Simulation summary

Task: estimate the r2SCAN result for trigonal B1 N1 Sb3 in P321 (wavelength: 633, thickness: 10).
Answer: colour coordinate b* 1, C* 2, integrated solar absorptance A_sol of an optically flat surface 30 %, luminous transmittance in daylight (10 nm film) 21 %, width of the photon-energy range with indefinite permittivity 0.00 eV and 633 nm reflectivity contrast between light polarizations 6 points

Q: What does r2SCAN give for tetragonal Ag1 Al1 Be1 Mg1 Te4 in I-4 (temperature: 300, carriers: holes, doping: 19)?
A: The AMSET hole mobility along the second-best axis at 300 K is 69 cm²/(V s), the fraction of hole scattering due to polar phonons in the pure crystal at 300 K is 93 %, the polar optical phonon scattering rate of holes in the pure crystal at 300 K is 32.8 per ps, the hole drift mobility μ computed using AMSET at a carrier density of 10¹⁹ cm⁻³ and 300 K is 59 cm²/(V s), the hole conductivity σp from AMSET (10¹⁹ holes/cm³, 300 K) is 95 S/cm and the maximum p-type power factor along the best axis at 300 K from AMSET is 19.9 μW/(cm K²).

Task: estimate the r²SCAN+rVV10 result for a (103) slab of tetragonal Bi1 Nd2 O2 in I4/mmm.
Answer: surface energy γ 0.9 J m⁻²

Q: What does PBEsol give for a (110) slab of tetragonal Hf1 Mo1 Nb4 in P4/mmm?
A: The E_vac − EF is 4.5 eV.

Task: estimate the r²SCANh result for rhombohedral In1 Ir1 Li2 S4 in R-3m.
Answer: calculated bandgap 1.8 eV

Task: estimate the r2SCAN result for tetragonal Be1 O2 Zn1 in P4₁2₁2.
Answer: density 4.75 g/cm3, ΔE vs. competing phases 57 meV atom⁻¹ and cohesive energy 4.99 eV/atom

Task: estimate the r2SCAN result for monoclinic ordered Hg₀.₂₅Cd₀.₅Zn₀.₂₅Sb in Pc.
Answer: maximum directional lattice thermal conductivity at 300 K from the Boltzmann transport equation with r2SCAN 0.41 W m⁻¹ K⁻¹

Task: estimate the r2SCAN result for ReBe3 in Pm-3m.
Answer: V/N 10 Å³/atom

Task: estimate the r2SCAN result for tetragonal Bi2 Pd1 in I4/mcm.
Answer: density 11.84 g/cm3, ΔE vs. competing phases 84 meV atom⁻¹, cohesive energy 3.02 eV/atom and DOS at EF 0.45 per eV per atom
Experiment gives Bi2 Pd1 (froodite, C2/m) a density of 11.5 g/cm³ (synthetic, measured).

Q: What does DD-RSH-CAM with spin-orbit coupling give for Cs2SnTe4 in C2?
A: The offset of the lowest direct gap above the band gap calculated with DD-RSH-CAM is 0.17 eV.

Q: What does r²SCAN+U give for orthorhombic O6 Pb1 Rb4 Ti1 in Amm2?
A: The incompressibility is 49 GPa.

Task: estimate the r²SCAN+rVV10 result for (SF3)(BF4) in P23.
Answer: V/N 15 Å³/atom
As measured, (SF3)(BF4) (Pnma) has a volume of 13.77 Å³/atom (diffraction).

Task: estimate the HSE06 result for trigonal Mg1 P2 Zn2 in P-3m1.
Answer: assured electron Fermi-surface complexity factor Nv*K* at the HSE06 level 6.6, assured HSE06 electron DOS effective mass 0.81 m0, minimum vertical separation between the two lowest conduction bands near the CBM (HSE06, up to 5 eV) 1.01 eV and heavier-carrier mean m* from HSE06 0.81 m0

Q: What does r2SCAN give for a (0001) slab of rhombohedral Br1 Cs1 K8 in R-3m?
A: The surface energy γ is 0.1 J m⁻².

Q: What does HSE06 give for tetragonal silica (SiO₂) in I-42d?
A: The calculated minimum direct band gap is 7.73 eV.
Experimentally, SiO2 (P42/mnm) has an optical gap of 8.75 eV (single crystal, 290 K, optical absorption threshold).

Task: estimate the PBEsol result for a (100) slab of cubic O4 Sc3 in Fd-3m.
Answer: E_vac − EF 2.8 eV